Calculated properties

When antiperovskite Cu4N is calculated with DFT-r2SCAN, the νH is 0.343, the polycrystalline longitudinal elastic wave velocity vl is 5.415 km/s, the polycrystalline shear wave velocity is 2.645 km/s and the ΘD (elastic) is 395.2 K.
When ordered Cd0.25Hg0.75S (P-43m) (at the lattice parameters of MgHg3S4) is calculated with DFT-r2SCAN, the νH is 0.407, the polycrystalline longitudinal elastic wave velocity vl is 3.504 km/s, the polycrystalline shear wave velocity is 1.387 km/s and the ΘD (elastic) is 159.7 K.
When A15 V3Au (Pm-3n) is calculated with DFT-PBEsol, the νH is 0.340, the polycrystalline longitudinal elastic wave velocity vl is 5.467 km/s, the polycrystalline shear wave velocity is 2.692 km/s and the ΘD (elastic) is 374.3 K.
When Cr3Sn (Pm-3n) is calculated with DFT-PBEsol, the νH is 0.305, the polycrystalline longitudinal elastic wave velocity vl is 6.357 km/s, the polycrystalline shear wave velocity is 3.369 km/s and the ΘD (elastic) is 473.7 K.
When W7Ni (Im-3m) is calculated with DFT-PBEsol, the νH is 0.313, the polycrystalline longitudinal elastic wave velocity vl is 5.115 km/s, the polycrystalline shear wave velocity is 2.670 km/s and the ΘD (elastic) is 359.4 K.
When TiTaCo6 (Fm-3m) is calculated with DFT-r2SCAN, the νH is 0.265, the polycrystalline longitudinal elastic wave velocity vl is 6.442 km/s, the polycrystalline shear wave velocity is 3.642 km/s and the ΘD (elastic) is 535.6 K.
When PtCu (P2_13) is calculated with DFT-PBEsol, the νH is 0.490, the polycrystalline longitudinal elastic wave velocity vl is 3.739 km/s, the polycrystalline shear wave velocity is 0.517 km/s and the ΘD (elastic) is 73.83 K. Measurements on PtCu (R-3m) find a Debye temperature of 313.6 K (calorimetric, specific heat below 30 K).
We ran DFT-PBEsol on cubic perovskite BaNbO3 (Pm-3m) and found that its νH is 0.273, its polycrystalline longitudinal elastic wave velocity vl is 6.840 km/s, its polycrystalline shear wave velocity is 3.822 km/s and its ΘD (elastic) is 531.9 K.
We ran DFT (LDA) on Cr2Ga2Se5 (P-3m1) and found that its νH is 0.277.
We ran DFT-r2SCAN on zinc-blende gallium(III) nitride and found that its νH is 0.261, its Vickers hardness (empirical model) is 16.86 GPa, its polycrystalline longitudinal elastic wave velocity vl is 7.532 km/s, its polycrystalline shear wave velocity is 4.286 km/s and its ΘD (elastic) is 629.5 K. Experiment gives GaN (F-43m) a Knoop hardness of 1830 kgf/mm², or 17.95 GPa (zincblende). Experiment gives GaN (P63mc) a transverse speed of sound of 4.444 km/s (single crystal, average of measured single-crystal elastic constants). Experiment gives GaN (wurtzite, P63mc) a Poisson's ratio of 0.23, a longitudinal speed of sound of 8 km/s and a Debye temperature of 600 K.
When Nb6NiAu (Pm-3) is calculated with DFT-r2SCAN, the νH is 0.318, the polycrystalline longitudinal elastic wave velocity vl is 5.482 km/s, the polycrystalline shear wave velocity is 2.834 km/s and the ΘD (elastic) is 367.0 K.
When Be4FeGe (F-43m) is calculated with DFT-r2SCAN (remark: doubtful), the νH is 0.245.
When Lu3SnC (Pm-3m) is calculated with DFT-r2SCAN, the νH is 0.191, the polycrystalline longitudinal elastic wave velocity vl is 4.404 km/s, the polycrystalline shear wave velocity is 2.722 km/s and the ΘD (elastic) is 322.5 K.
When ZrCu4Zn (F-43m) is calculated with DFT-PBEsol, the νH is 0.310, the polycrystalline longitudinal elastic wave velocity vl is 5.310 km/s, the polycrystalline shear wave velocity is 2.788 km/s and the ΘD (elastic) is 391.4 K.
When ZnCd3Te4 (Pm-3m) is calculated with DFT-PBEsol, the νH is 0.328, the polycrystalline longitudinal elastic wave velocity vl is 3.477 km/s, the polycrystalline shear wave velocity is 1.760 km/s and the ΘD (elastic) is 198.3 K.
We ran DFT (LDA) on Ba4Pd (Pm-3m) and found that its νH is 0.323, its polycrystalline longitudinal elastic wave velocity vl is 2.505 km/s, its polycrystalline shear wave velocity is 1.282 km/s and its ΘD (elastic) is 121.0 K.
We ran DFT-r2SCAN on gamma-cuprous iodide and found that its νH is 0.334, its polycrystalline longitudinal elastic wave velocity vl is 3.379 km/s, its polycrystalline shear wave velocity is 1.686 km/s and its ΘD (elastic) is 187.1 K. In the lab, it shows a longitudinal speed of sound of 2.797 km/s (zincblende, single crystal, 300 K, Hill average of single-crystal constants, ultrasonic pulse) and a Debye temperature of 181 K (zincblende).
We ran DFT-PBEsol on Ag3AlGa2S6 (P31c) and found that its νH is 0.347, its polycrystalline longitudinal elastic wave velocity vl is 4.878 km/s, its polycrystalline shear wave velocity is 2.359 km/s and its ΘD (elastic) is 300.2 K.
When double perovskite barium zinc tungstate is calculated with vdW-DF3-opt2, the νH is 0.310, the polycrystalline longitudinal elastic wave velocity vl is 5.368 km/s, the polycrystalline shear wave velocity is 2.817 km/s and the ΘD (elastic) is 393.8 K.
We ran rVV10 on fluorite-type magnesium dihydride and found that its νH is 0.360.
When LiHfRhGe (F-43m) is calculated with vdW-DF-C09, the νH is 0.302, the polycrystalline longitudinal elastic wave velocity vl is 4.859 km/s, the polycrystalline shear wave velocity is 2.587 km/s and the ΘD (elastic) is 350.6 K.
When Ti6NiAl (Pm-3) is calculated with DFT-r2SCAN, the νH is 0.376, the polycrystalline longitudinal elastic wave velocity vl is 5.893 km/s, the polycrystalline shear wave velocity is 2.630 km/s and the ΘD (elastic) is 352.8 K.